Zn3SSe2 (I-4m2, #119), uniaxially strained by -3% along [001] by Stillinger-Weber (force field) → E(ε) − E(0) 4.223 meV per atom, σ_uniaxial (tensile > 0) -2.028 GPa
hexagonal CsMgCl3 (P63/mmc, #194), uniaxially strained by -0.75% along [0001] by r2SCAN+rVV10 → directionally averaged hole effective mass (harmonic mean) 1.813 m_e, E(ε) − E(0) 0.413 meV per atom, σ_uniaxial (tensile > 0) -0.487 GPa
ordered W0.5Mo0.5Se0.5Te1.5 (P3m1, #156), ε_biax = -1% in the (0001) plane by revPBE → calculated minimum direct band gap 0.778 eV
Sr2TiNbO6 (I4/m, #87), ε_biax = -1.5% in the (001) plane by AM05 → volume per atom 12.2 Å³/atom
ordered SnS0.5Se0.5 (R-3m, #166) by PBE0@PBE (remark: doubtful: the step to a band edge, which was taken from another method's bands, may not hold here) → calculated energy gap 0.00 eV
ordered Cd0.5Zn0.5SnSb2 (I-4, #82), uniaxially strained by -1% along [100] by PBE → calculated energy gap 0.00 eV
Si2CGe (Pmn21, #31) by LDA → volume per atom 14.5 Å³/atom
YTaO4 (P2/c, #13) by r2SCAN+rVV10 → volume per atom 12.1 Å³/atom; vs measured: volume = 12.22 Å³/atom (diffraction)
Li2Pb (Fm-3m, #225) by PET-MAD-S 1.6 (machine-learned potential) (remark: without LO-TO splitting) → maximum zone-center phonon frequency (no LO-TO splitting) 269 cm⁻¹
MoSeTe (P-6m2, #187), ε_biax = -2.4% in the (0001) plane by LDA → calculated minimum direct band gap 0.816 eV
triclinic NiV2O6, uniaxially strained by +1% along [001] by PET-OMat-S (machine-learned potential) → volume per atom 11.5 Å³/atom; vs measured: unstrained NiV2O6 (P-1): volume = 10.88 Å³/atom (diffraction)
La2Ti2O7 pyrochlore, ε_biax = -1% in the (001) plane by MACE-MPA-0 (machine-learned potential) → volume per atom 12.9 Å³/atom; vs measured: unstrained La2Ti2O7 (P21): volume = 12.65 Å³/atom (diffraction)
BiSbSTe2 (R3m, #160), ε_biax = +2% in the (0001) plane by LDA → E(ε) − E(0) 5.605 meV per atom, mean in-plane stress σ_∥ (positive = tensile) 1.526 GPa
wurtzite GaP (P63mc), on the lattice of AlP by PBEsol → calculated minimum direct band gap 1.211 eV; vs measured: GaP (P63mc): band gap = 2.19 eV (nanostructure, film, 10 K, photoluminescence excitation)
Rb2Pd3Se4 (Fddd), +2% uniaxial strain along [010] by PBE0@PBE → calculated minimum direct band gap 2.656 eV
Mn3Co3GaSn (P4mm, #99) by PBEsol → total magnetic moment per atom 1.31 μB/atom
MgCo6Ge6 (P6/mmm, #191), uniaxially strained by +2.4% along [11-20] by LDA → density of states within about 0.4 eV of the Fermi energy 0.633 states/eV per atom
rock-salt ZnO (Fm-3m) by PBE → polycrystalline shear modulus in the Voigt-Reuss-Hill approximation 61.86 GPa, E_VRH 165.0 GPa, second-order elastic constant C11 219.9 GPa, second-order elastic constant C12 138.4 GPa, second-order elastic constant C44 81.86 GPa; vs measured: ZnO (P63mc): Young's modulus = 125 GPa (polycrystal, 298 K); ZnO (zincite, P63mc): shear modulus = 44.2 GPa (polycrystal, 298 K, 99% dense, ultrasonic interferometry)
SrTl (Pm-3m, #221) by r2SCAN → volume per atom 33.7 Å³/atom; vs measured: volume = 32.58 Å³/atom (diffraction)
SrMnF4 (I4/mcm, #140) by CHGNet 0.3.0 (machine-learned potential) (remark: doubtful: the cell is unstable against strain in DFT) → second-order elastic constant C44 4.92 GPa, Poisson's ratio (Hill) 0.399
rock-salt GaTe (Fm-3m) by PBEsol+D3(BJ) (remark: doubtful: it includes the strain energy of another functional's geometry) → formation energy from the elements -0.23 eV per atom; vs measured: GaTe (C2/m): formation enthalpy = -78 kJ/mol (298 K, calorimetry)
AgLiTa2O6 (R3, #146), in the NaLiTa2O6 lattice by optB88-vdW → electron effective mass m* 0.87 m_e
In2O3 (C2/m, #12) by HSE06@PBE → calculated minimum direct band gap 2.218 eV; vs measured: In2O3 (Ia-3): optical gap = 3.7 eV
ordered In0.4Ga0.2Al0.4P (Cm, #8), ε_biax = +2.25% in the (100) plane by PBEsol → volume per atom 22.9 Å³/atom
ordered Ga0.6Al0.4As0.8Sb0.2 (R3m, #160), ε_biax = +0.8% in the (0001) plane by PBE+D3(BJ) → calculated energy gap 0.00 eV
SnWO5 (Cc, #9), at 4 GPa by PBEsol → volume per atom 11.6 Å³/atom
ordered Sr0.5Ca0.5Hf0.5Zr0.5O3 (F-43m, #216) by r2SCAN → electron effective mass m* 0.52 m_e
Cr8PdSi2Sb4 (I-42m, #121) by PBE → lattice parameter along the a axis 9.774 Å, cell parameter along the c axis 4.793 Å
ScB2N3 (Amm2, #38) by optB88-vdW → calculated energy gap 0.30 eV
ordered Ba0.5Ca0.5CrO3 (P4/mmm, #123) by MACE-MPA-0 (machine-learned potential) (remark: not the ground state) → volume per atom 12.0 Å³/atom
Hg2P3Cl (C2/c, #15), uniaxially strained by +0.8% along [100] by HSE06@PBE → calculated energy gap 1.64 eV
Na2CuF4 (P21/c, #14), ε_biax = -1.5% in the (100) plane by PET-OMat-S (machine-learned potential) → volume per atom 12.6 Å³/atom; vs measured: unstrained Na2CuF4 (P21/c): volume = 12.26 Å³/atom (diffraction)